Computed values

Formula, Space group, Method, Formation energy [eV/atom], experimental value
LiFePO4, Pnma, GGA-PBEsol, -1.97, "formation enthalpy = -1616 kJ/mol, or -2.393 eV/atom (high-temperature drop calorimetry)"
Pt2Si, I4/mmm, optB88-vdW, -0.64, "formation enthalpy = -190 kJ/mol (298.15 K, calorimetry)"
hexagonal La2O3, P-3m1, PBE+D3, -3.48, "formation enthalpy = -1794 kJ/mol, or -3.719 eV/atom (A-type)"
YGG (Y3Ga5O12), -, rVV10, -2.71, -
RuIn3, P42/mnm, r2SCAN0, -0.41, -
CsDyCdSe3, Cmcm, optB88-vdW, -1.43, -
NaCl-type NdN, -, optB86b-vdW, -1.55, formation enthalpy = -73 kcal/mol (NaCl type)
ferroelectric NaNO2, -, SCAN, -0.94, formation enthalpy = -358.7 kJ/mol (298 K)
hexagonal LaBr3, P63/m, PBE0, -2.27, "formation enthalpy = -907.3 kJ/mol (powder, 298.15 K, solution calorimetry in HCl)"
IrSe2, Pnma, revPBE+D3, -0.33, -
LiAlO2, P41212, RPBE, -2.58, "formation enthalpy = -1190 kJ/mol (298 K, Kubaschewski's thermochemical tables)"
α-Ti2O3, -, vdW-DF-cx, -3.06, "formation enthalpy = -1520.9 kJ/mol (β, 298 K)"